| crystal | symmetry | system | method | remark | result | observed |
|---|---|---|---|---|---|---|
| KGdPdO$_{3}$ | C2/m | - | PBEsol | - | lattice constant a 12.93 Å; lattice constant b 3.879 Å; lattice constant c 7.320 Å; density 6.552 g/cm³; mean distance to the nearest neighbour 2.138 Å; β of the conventional cell 104.5 ° | a = 13.021, b = 3.91, c = 7.321 Å (294 K, X-ray diffraction, on the paper's own axes) |
| SrTcO$_{3}$ | C2/m | substitutional In on the Tc site, 1 in 6 | HSE06 | - | lattice constant a 12.92 Å; lattice constant b 5.823 Å; lattice constant c 4.281 Å; mean distance from the doped site to its 5 nearest neighbours 2.255 Å; change in volume per atom 4.608 % | - |
| K$_{2}$RuO$_{2}$F$_{4}$ | C2/m | - | r2SCAN | - | lattice constant a 9.631 Å; lattice constant b 5.915 Å; lattice constant c 4.609 Å | - |
| spinel ZnGa2O4 | Fd-3m | - | HSE06 | - | lattice constant a 8.336 Å | a = 8.323 Å (spinel) |
| Ta$_{2}$V$_{3}$Rh | P6$_{3}$/mmc | substitutional Hf on the Ta site, 1 in 12 | r2SCAN | - | lattice constant a 4.999 Å; lattice constant c 8.352 Å; mean distance from the doped site to its 16 nearest neighbours 3.000 Å; change in volume per atom 0.592 % | - |
| BaAu$_{2}$Ga$_{2}$ | I4/mmm | - | r2SCAN | - | lattice constant a 4.578 Å; lattice constant c 11.07 Å | - |
| ICl | Cm | substitutional S on the Cl site (2-fold site), 1 in 16 | HSE06+D3 | - | lattice constant a 9.056 Å; lattice constant b 7.583 Å; lattice constant c 6.192 Å; mean distance from the doped site to its 2 nearest neighbours 2.470 Å; change in volume per atom 1.117 % | - |
| AgGaSeTe | I2$_{1}$2$_{1}$2$_{1}$ | substitutional As on the Te site, 1 in 8 | r2SCAN | - | lattice constant a 6.036 Å; lattice constant b 6.239 Å; lattice constant c 11.58 Å; mean distance from the doped site to its 4 nearest neighbours 2.485 Å; change in volume per atom -1.585 % | - |
| CdCo$_{2}$F$_{6}$ | P$\bar{3}$1m | - | r2SCAN | - | lattice constant a 5.299 Å; lattice constant c 4.706 Å | - |
| rutile IrO$_{2}$ | - | substitutional Nb on the Ir site, 1 in 8 | r2SCAN | - | lattice constant a 4.536 Å; lattice constant c 3.149 Å; mean distance from the doped site to its 6 nearest neighbours 1.982 Å; change in volume per atom 1.775 % | - |
| Nb$_{2}$Mn$_{3}$Ge | P6$_{3}$/mmc | substitutional Ti on the Nb site, 1 in 12 | r2SCAN | doubtful | lattice constant a 4.933 Å; lattice constant c 8.014 Å; mean distance from the doped site to its 16 nearest neighbours 2.922 Å; change in volume per atom 0.233 % | - |
| SiGeO4 | Cmmm | Al substituting for Si, 1 in 4 | PBEsol | - | lattice constant a 6.144 Å; lattice constant b 6.150 Å; lattice constant c 2.814 Å; mean distance from the doped site to its 6 nearest neighbours 1.887 Å; change in volume per atom 1.853 % | - |
| Mo$_{6}$CoAg | Pm$\bar{3}$ | substitutional In on the Ag site, 1 in 4 | PBEsol | - | lattice constant a 4.922 Å; mean distance from the doped site to its 12 nearest neighbours 2.790 Å; change in volume per atom 0.574 % | - |
| Cu$_{2}$GaAlTe$_{4}$ | I$\bar{4}$2m | - | r2SCAN | - | lattice constant a 6.040 Å; lattice constant c 12.01 Å | - |
| Cu$_{2}$GaAl$_{3}$ | P$\bar{4}$m2 | substitutional Co on the Cu site, 1 in 8 | r2SCAN | - | lattice constant a 4.042 Å; lattice constant c 5.720 Å; mean distance from the doped site to its 8 nearest neighbours 2.401 Å; change in volume per atom -0.501 % | - |
| NiS2 | - | Ir substituting for Ni in a sheet, 1 in 8 | r2SCAN | - | lattice constant a 5.252 Å; lattice constant b 5.350 Å; height between the outermost atoms 1.177 Å; mean distance from the doped site to its 4 nearest neighbours 2.247 Å; change in area per atom 2.454 % | - |
| Zr$_{5}$Pb$_{3}$P | P6$_{3}$/mcm | - | r2SCAN | - | lattice constant a 8.683 Å; lattice constant c 6.048 Å | - |
| Ca2WO5 | C2 | - | HSE06 | - | lattice constant a 10.64 Å; lattice constant b 4.238 Å; lattice constant c 6.484 Å; density 4.728 g/cm³; mean distance to the nearest neighbour 1.952 Å; β of the conventional cell 124.3 ° | - |
| V7Mo | R-3m | Ti substituting for Mo, 1 in 4 | r2SCAN | - | lattice constant a 8.466 Å; lattice constant c 10.49 Å; mean distance from the doped site to its 14 nearest neighbours 2.785 Å; change in volume per atom 0.258 % | - |
| stannite-type Cu$_{2}$ZnSiTe$_{4}$ | - | substitutional Hg on the Cu site, 10% Hg | r2SCAN | - | lattice constant a 6.035 Å; lattice constant c 11.97 Å; mean distance from the doped site to its 4 nearest neighbours 2.805 Å; change in volume per atom 2.471 % | - |
| HfTiS2Se2 | P3m1 | Te substituting for S (site 2 of 4), 1 in 12 | r²SCAN+D3(BJ) | - | lattice constant a 3.605 Å; lattice constant c 24.09 Å; mean distance from the doped site to its 3 nearest neighbours 2.849 Å; change in volume per atom 1.886 % | - |
| CrSeI | P21/m | Sb substituting for Se, 1 in 8 | r²SCAN+rVV10 | doubtful | lattice constant a 6.512 Å; lattice constant b 3.784 Å; lattice constant c 6.583 Å; mean distance from the doped site to its 3 nearest neighbours 2.712 Å; change in volume per atom 0.506 % | - |
| W$_{2}$MoSiC$_{4}$ | P3m1 | substitutional N on the C site (next to 3 Mo and 1 W), 1 in 16 | r2SCAN | - | lattice constant a 3.122 Å; lattice constant c 11.45 Å; mean distance from the doped site to its 4 nearest neighbours 1.998 Å; change in volume per atom -0.367 % | - |
| Sr2AuBiO6 | C2/m | Lu substituting for Sr, 1 in 10 | r2SCAN | - | lattice constant a 11.34 Å; lattice constant b 5.605 Å; lattice constant c 5.164 Å; mean distance from the doped site to its 5 nearest neighbours 2.302 Å; change in volume per atom -0.414 % | - |